ZnCdAt4 (P2221, No. 17), +3.6% shear strain between [010] and [001] by optB86b-vdW -> calculated direct gap Eg,dir 1.700 eV
BaIr2Cu (R3m) by hybrid DFT (HSE06) -> lowest ω_opt(Γ) (< 0 if imaginary) 49.49 cm⁻¹
Ag3NbS4 (P-43m, No. 215) by vdW-DF -> E_f -0.62 eV per atom
Cd3Zn2SeSTe3 (Cm, No. 8) by DFT-PBEsol -> K0 50 GPa
rhombohedral ScCuO2, -2.4% uniaxial strain along [1-100] by DFT (r2SCAN) (remark: without LO-TO splitting) -> highest-frequency Γ mode without LO–TO splitting 704 cm⁻¹
NbPt2S2Se4 (P3m1, No. 156) by mBEEF -> average DOS within approximately ±0.2 eV of the Fermi level 0.325 states/eV per atom
AgNiCu2 (Pmm2, No. 25) by DFT-PBEsol (remark: without LO-TO splitting) -> highest-frequency Γ mode without LO–TO splitting 255 cm⁻¹
Mg2TiNbO6 (R3) by hybrid DFT (HSE06) -> max. atomic spin moment ms 0.732 μB
Pb2SnSSe2 (P-3m1, No. 164) by vdW-DF2 -> calculated electronic band gap 0.61 eV
BaGa2Ge2 (I4/mmm, No. 139) by DFT-PBEsol -> direction-averaged ωp 5.508 eV, unscreened plasma energy in the basal plane 5.703 eV, Drude plasma energy ħω_p along the c axis 5.096 eV, ⟨ρλ⟩ (orientational average) 14.22 10⁻¹⁶ Ω m², ρλ perpendicular to the c-axis 13.79 10⁻¹⁶ Ω m², ρλ figure of merit for c-axis transport 15.18 10⁻¹⁶ Ω m²
TaV2Mo5 (I4/mmm) by hybrid DFT (HSE06) -> calculated electronic band gap 0.00 eV
CuAlS2 (copper aluminum disulfide) (P-4m2, No. 115) by DFT (r2SCAN) -> static relative permittivity 8.0; vs experiment: CuAlS2 (I-42d): static permittivity = 7
rocksalt indium nitride (Fm-3m, No. 225), +3% uniaxial strain along [110], other dimensions held by hybrid DFT (HSE06) -> calculated direct gap Eg,dir 1.437 eV, E_strained − E_unstrained 11.73 meV atom⁻¹, uniaxial normal stress (compression negative) 9.706 GPa; vs experiment: unstrained InN (P63mc): band gap = 0.7 eV (photoluminescence)
ScAgTe2 (P-3m1, No. 164) by DFT (r2SCAN) (remark: without LO-TO splitting) -> highest-frequency Γ mode without LO–TO splitting 228 cm⁻¹
TiIrPtAu (Pmmm, No. 47) by DFT (LDA) -> average DOS within approximately ±0.2 eV of the Fermi level 0.427 states/eV per atom, Fermi-surface average of vF 2.796 10⁵ m/s
Ge5Si2C (P3m1, No. 156), +1.5% uniaxial strain along [11-20] by GFN1-xTB (tight binding) -> lowest ω_opt(Γ) (< 0 if imaginary) 48.93 cm⁻¹